Calculated properties

formula & symmetry & case & theory & remark & result & experimental value \\
\hline
tetragonal La$_{2}$AlNiO$_{6}$ (lanthanum aluminum nickel oxide) & No. 123 & (001) plane strained biaxially by -0.5% & RPBE & - & D(E) averaged from about 0.2 eV below to about 0.2 eV above E$_{F}$ 0.101 states/eV per atom & - \\
MnFe3Ni4 & P2/m & -1.5% biaxial strain in the (001) plane & AM05 & - & D(E) averaged from about 0.2 eV below to about 0.2 eV above E$_{F}$ 0.970 states/eV per atom; spin polarization ratio near the Fermi energy 22.64 %; maximum site-projected spin moment 2.414 Bohr magnetons & - \\
Hf3Se5Te & - & sheet, -2.4% biaxial strain in its plane & PBE & doubtful & D(E) averaged from about 0.2 eV below to about 0.2 eV above E$_{F}$ 0.145 states/eV per atom & - \\
cubic ScNi$_{3}$ intermetallic & No. 221 & - & PBEsol & - & D(E) averaged from about 0.2 eV below to about 0.2 eV above E$_{F}$ 0.964 states/eV per atom; average band velocity magnitude at E$_{F}$ 2.159 10⁵ m/s; spin polarization ratio near the Fermi energy -42.68 %; G$_{VRH}$ 79.10 GPa; Young's modulus E in the Hill approximation 204.6 GPa; C$_{11}$ 238.9 GPa & - \\
orthorhombic TiVO$_{4}$ (titanium vanadium oxide) & No. 65 & - & PBE & - & D(E) averaged from about 0.2 eV below to about 0.2 eV above E$_{F}$ 0.462 states/eV per atom; spin polarization ratio near the Fermi energy 99.04 %; maximum site-projected spin moment 0.828 Bohr magnetons & - \\
trigonal platinum ditelluride & No. 164 & at 1.5 gigapascals & r2SCAN+rVV10 & - & D(E) averaged from about 0.2 eV below to about 0.2 eV above E$_{F}$ 0.383 states/eV per atom & - \\
orthorhombic Bi1 O2 Sb1 Te2 & No. 65 & at 4.5 gigapascals & r²SCAN & - & D(E) averaged from about 0.2 eV below to about 0.2 eV above E$_{F}$ 0.304 states/eV per atom & - \\
Heusler MnPd$_{2}$Sb & - & [001] axis strained uniaxially by +1.6% & LDA (VWN) & - & D(E) averaged from about 0.2 eV below to about 0.2 eV above E$_{F}$ 0.452 states/eV per atom; average band velocity magnitude at E$_{F}$ 5.187 10⁵ m/s; spin polarization ratio near the Fermi energy -16.57 %; maximum site-projected spin moment 3.884 Bohr magnetons & unstrained MnPd2Sb (Fm-3m): ordered moment 4.4 μB (for Mn, magnetic and neutron diffraction study) \\
rhombohedral Au1 Fe1 O1 S1 & No. 160 & - & rev-vdW-DF2 & doubtful: the average over energy may be far from the value at the Fermi level itself, and can even change the other way & D(E) averaged from about 0.2 eV below to about 0.2 eV above E$_{F}$ 0.416 states/eV per atom; average band velocity magnitude at E$_{F}$ 2.885 10⁵ m/s; spin polarization ratio near the Fermi energy -26.10 % & - \\
trigonal Au1 Bi1 F1 P1 & No. 156 & - & PBE+D3(BJ) & - & D(E) averaged from about 0.2 eV below to about 0.2 eV above E$_{F}$ 0.509 states/eV per atom; average band velocity magnitude at E$_{F}$ 5.314 10⁵ m/s & - \\
B2 ZrPt & - & - & r²SCAN & - & D(E) averaged from about 0.2 eV below to about 0.2 eV above E$_{F}$ 0.917 states/eV per atom & - \\
cubic Cu$_{2}$AgSn intermetallic & No. 225 & - & AM05 & - & D(E) averaged from about 0.2 eV below to about 0.2 eV above E$_{F}$ 0.220 states/eV per atom; average band velocity magnitude at E$_{F}$ 12.05 10⁵ m/s & - \\
trigonal Ag$_{7}$In$_{3}$ intermetallic & No. 156 & [0001] axis strained uniaxially by -1.6% & LDA (VWN) & - & D(E) averaged from about 0.2 eV below to about 0.2 eV above E$_{F}$ 0.354 states/eV per atom & - \\
L10 FeNi & P4/mmm & at 10 GPa & WC & - & D(E) averaged from about 0.2 eV below to about 0.2 eV above E$_{F}$ 0.586 states/eV per atom; average band velocity magnitude at E$_{F}$ 4.693 10⁵ m/s; spin polarization ratio near the Fermi energy -28.56 %; maximum site-projected spin moment 2.535 Bohr magnetons & Fe0.5Ni0.5 (alloy, Fm-3m) at ambient pressure: ordered moment 2.6 μB (for Fe, neutron diffraction and magnetometry) \\
Ca2NdIn & Fm-3m & - & PBE & - & D(E) averaged from about 0.2 eV below to about 0.2 eV above E$_{F}$ 2.358 states/eV per atom; average band velocity magnitude at E$_{F}$ 1.200 10⁵ m/s; spin polarization ratio near the Fermi energy 82.97 %; maximum site-projected spin moment 3.466 Bohr magnetons & - \\
hexagonal dihafnium sulfide & No. 194 & - & PBEsol & doubtful: the average over energy may be far from the value at the Fermi level itself, and can even change the other way & D(E) averaged from about 0.2 eV below to about 0.2 eV above E$_{F}$ 0.409 states/eV per atom & - \\